Computed values

| Formula | Symmetry | System | measured | Method | Remark | Result |
|---|---|---|---|---|---|---|
| Ag<sub>2</sub>CdGeCl<sub>6</sub> | R3, rhombohedral | - | - | HSE06 hybrid DFT | - | calculated smallest direct gap 3.886 eV |
| AgAl | Cmme, orthorhombic | - | AgAl (R-3m): volume 17.18 Å³/atom (diffraction) | HSE06 hybrid DFT | - | volume 17 Å³/atom |
| 3R-WS2 | R3m | - | volume 17.74 Å³/atom (diffraction) | rVV10 | - | volume 19 Å³/atom |
| BeGeAs<sub>2</sub> | I-42d, tetragonal | - | - | r2SCAN meta-GGA | - | lowest optical phonon at the zone centre (negative if imaginary) 106.2 cm⁻¹; mean lattice thermal conductivity at 300 K 44.74 W/(m K); lattice thermal conductivity across the c axis at 300 K 44.35 W/(m K); lattice thermal conductivity along the c axis at 300 K 45.51 W/(m K); mean lattice thermal conductivity at 300 K with a single isotope of each element 47.50 W/(m K) |
| InGaTe<sub>2</sub> | P4/mmm, tetragonal | at 3 GPa | - | DFT-LDA | doubtful | mean Fermi velocity 8.020 10⁵ m/s |
| CuHg<sub>2</sub>InS<sub>4</sub> | Cm, monoclinic | keeping the CuHg<sub>2</sub>InSe<sub>4</sub> lattice | - | r2SCAN meta-GGA | doubtful: this method may have relaxed the cell to another structure than the given one; without LO-TO splitting | highest zone-center phonon frequency 278 cm-1 |
| BaIn<sub>2</sub>Te<sub>3</sub>Se | C2, monoclinic | - | - | DFT (PBEsol) | - | volume 35 Å³/atom |
| HfTeF<sub>2</sub> | R3m, rhombohedral | - | - | TPSS | - | volume 16 Å³/atom |
| Li2Ag2TiSe4 | C222 | - | - | MACE-MPA-0 (machine-learned potential) | - | volume 27 Å³/atom |
| Hf<sub>2</sub>V<sub>2</sub>C<sub>3</sub>N | Pmmm, orthorhombic | - | - | BEEF-vdW | - | density of states within about 0.2 eV of the Fermi level 0.415 states/eV per atom |
| HgZnS<sub>2</sub> | Pmn2<sub>1</sub>, orthorhombic | - | - | DFT (PBEsol) | - | bulk modulus 68 GPa |
| LiLaScCd | F-43m, cubic | - | - | DFT-LDA | - | density of states within about 0.2 eV of the Fermi level 1.482 states/eV per atom; mean Fermi velocity 2.097 10⁵ m/s |
| BaIr<sub>2</sub>Sb<sub>2</sub> | I4/mmm, tetragonal | - | - | MS2 | - | formation energy -0.5 eV/atom |
| Ba3MgO4 | Pm-3m | - | - | DFT (PBEsol) | - | volume 19 Å³/atom |
| PbBrI | P2<sub>1</sub>/m, monoclinic | ε<sub>biax</sub> = -1% in the (100) plane | - | rVV10 | - | calculated smallest direct gap 2.176 eV |
| Sc3CoIn2 | P4/mmm | -1.2% biaxial strain in the (110) plane | - | r2SCAN meta-GGA | doubtful | density of states within about 0.2 eV of the Fermi level 0.326 states/eV per atom |
| Pt<sub>3</sub>CuAl<sub>2</sub> | P3m1, trigonal | ε<sub>biax</sub> = +2.4% in the (0001) plane | - | DFT (PBEsol) | - | volume 15 Å³/atom |
| ZnAl<sub>2</sub>S<sub>4</sub> | P-42m, tetragonal | - | - | MACE-MPA-0 (machine-learned potential) | - | formation energy -1.0 eV/atom |
| TaInS<sub>2</sub> | P-6m2, hexagonal | - | - | DFT (PBEsol) | - | resistivity times mean free path, ρλ (in the basal plane) 19.82 10⁻¹⁶ Ω m²; resistivity times mean free path, ρλ (along c) 34.54 10⁻¹⁶ Ω m² |
| Ta<sub>8</sub>Al | I4/mmm, tetragonal | ε<sub>biax</sub> = -0.5% in the (001) plane | - | r2SCAN meta-GGA | - | volume 18 Å³/atom |
| AlPO4 | P21 | - | - | HISS | - | calculated smallest direct gap 8.333 eV |
| HfTaW<sub>2</sub>Mo<sub>4</sub> | P4/mmm, tetragonal | - | - | PET-MAD-S 1.6 (machine-learned potential) | - | bulk modulus 193 GPa |
| Ca<sub>2</sub>Pd<sub>2</sub>Li | Immm, orthorhombic | - | - | r2SCAN+D3(BJ)-ATM | - | volume 21 Å³/atom |
| InGa<sub>3</sub>Al<sub>2</sub>P<sub>6</sub> | P3m1, trigonal | - | - | rSCAN | - | formation energy -0.6 eV/atom |